[r2SCAN+rVV10] MgZn4S5 (I-4): volume = 19.9 Å³ per atom
[r2SCAN+U] NiAl2O4 (Imma): density = 4.43 g/cm³, energy above competing phases = 61 meV/atom; vs experimental value: NiAl2O4 (cubic, Fd-3m): density = 4.45 g/cm³ (theoretical density)
[r²SCAN] AgZn3GaS5 (P1): density = 4.36 g/cm³, energy above competing phases = 13 meV/atom, cohesive energy = 3.30 eV/atom
[r2SCAN+rVV10] Mg3Rh2Cu (Cmmm): elongation of the equilibrium shape = 1.04, flatness of the equilibrium shape = 1.02, mean surface energy of the equilibrium shape = 1.796 J/m², formation energy of a 5 nm particle = -0.169 eV per atom, sphericity of the equilibrium shape = 0.96
[r2SCAN+U] Ca8CdZnFe6Si16O48 (C2, No. 5): volume = 11.4 Å³ per atom
[r²SCAN] Y2Ag3 (I4/mmm, No. 139): magnetic moment = 0.00 μB per atom
[r²SCAN] V3Cu2 (I4/mmm, No. 139): largest atomic moment = 1.24 μB, magnetisation = 0.00 T, size of the spin polarisation at Fermi level = 0.00 %, lead of parallel spins over the best other order = -35 meV per magnetic atom
[r²SCAN] Rb2Cr2O7 (rubidium dichromate) (C2/c, No. 15): formation energy = -2.03 eV per atom
[r2SCAN's bands with HSE06's correction to the gap (with spin-orbit coupling)] ordered Hf0.5Ti0.5O2 (P-1, No. 2), temperature: 300, carriers: electrons, doping: 19: theoretical band gap with spin-orbit coupling = 4.91 eV; vs experimental value: Hf0.5Ti0.5O2 (orthorhombic, Pbcn): optical gap = 3.42 eV (film, as deposited, indirect allowed transition, XPS Hf:Ti 0.48:0.52, optical absorption)
[the study of a defect in HSE06 (with r2SCAN's lattice and size correction)] alpha-quartz SiO2 (P3221), Cu on Si's site: defect's acceptor level by HSE06, above the valence-band top = 1.92 eV, defect's deepest level by HSE06, from the nearer band edge = 3.50 eV
[the study of a defect (r2SCAN+rVV10, against HSE06's band edges)] alpha-tetraarsenic tetrasulfide, interstitial Al atom: defect's formation energy in mid-gap, under the growth that favours it = 3.19 eV, interstitial's formation energy in mid-gap, from its element = 0.53 eV
[r²SCAN] SrNiGe2 (Cmcm, No. 63): density = 6.14 g/cm³, energy above competing phases = -9 meV/atom, cohesive energy = 4.09 eV/atom, states at Fermi level = 0.51 per eV per atom
[r²SCAN] BaPtSi3 (I4mm, No. 107), (110) facet: surface energy = 0.81 J/m²
[an optimally tuned hybrid with spin-orbit coupling] CaTa4O11 (P6322, No. 182): theoretical band gap = 5.55 eV; vs experimental value: band gap = 4.5 eV (optical transmission)
[r²SCAN] Y2Ge3 (P-1, No. 2): density = 6.08 g/cm³, energy above competing phases = 30 meV/atom, cohesive energy = 4.78 eV/atom, states at Fermi level = 0.36 per eV per atom
[r²SCAN] NaSc3S4 (R-3m): magnetic moment = 0.00 μB per atom
[HSE06+D3] Zn4TeSe2S (I-42m, No. 121): volume = 22.6 Å³ per atom
[r2SCAN+rVV10] La5IrPb2 (Pbam, No. 55), (100) facet: work function = 2.63 eV
[r2SCAN+rVV10] NbSeS (P-3m1) (remark: the magnetic order is undecided): magnetic moment = 0.28 μB per atom
[r²SCAN] NdNi3Ga2 (P-62m, No. 189), (10-10) facet (remark: on (10−10), S next to Nd, H to Ni): barrier to splitting adsorbed H2S in r2SCAN = 0.11 eV, transition-state energy for splitting H2S in r2SCAN = -0.613 eV
[HSE06] Sr2LuNbO6 (P21/c): theoretical band gap = 4.88 eV
[B3LYP] Al27AsP26 (F-43m, No. 216): volume = 21.1 Å³ per atom
[r²SCAN] SrMg9Cu3 (C2/m, No. 12): magnetic moment = 0.00 μB per atom
[r2SCAN+rVV10] CaSb2O6 (calcium metaantimonate) (P42/mnm, No. 136): formation energy = -2.03 eV per atom
[r²SCAN] ScCuSi (P-62m, No. 189): mean energy of a set of vacancies = 1.95 eV
[RPBE] Zr3Co (Cmcm, No. 63), (010) facet: adsorption energy of H by RPBE = -0.95 eV, adsorption energy of S by RPBE = -3.139 eV, adsorption energy of H less that of S by RPBE = 2.19 eV
[r²SCAN] Co4Pd3 (R-3m, No. 166), spin polarization neglected: density = 10.72 g/cm³, cohesive energy = 3.99 eV/atom, states at Fermi level = 2.30 per eV per atom
[r²SCAN] ordered Mg1.5Zn0.5Au3 (P21/m, No. 11), (10-1) facet: work function = 4.49 eV
[RPBE] chalcopyrite copper gallium sulfide, (110) facet (remark: relaxed again to a volume 9% larger than its try's): adsorption energy of O by RPBE = 2.10 eV, adsorption energy of CO by RPBE = -0.44 eV, adsorption energy of O less that of CO by RPBE = 2.54 eV
[r2SCAN+rVV10] β-molybdenum diboride (R-3m, No. 166), (10-14) facet: work function = 4.84 eV
[r2SCAN+rVV10] Y4AsTe3 (Cmmm, No. 65): elongation of the equilibrium shape = 1.02, flatness of the equilibrium shape = 1.02, share of the equilibrium shape on its main form of face = 67 %, mean surface energy of the equilibrium shape = 0.654 J/m², formation energy of a 5 nm particle = -1.496 eV per atom, sphericity of the equilibrium shape = 0.81
[r²SCAN] SrPtTeO6 (P312): formation energy = -1.57 eV per atom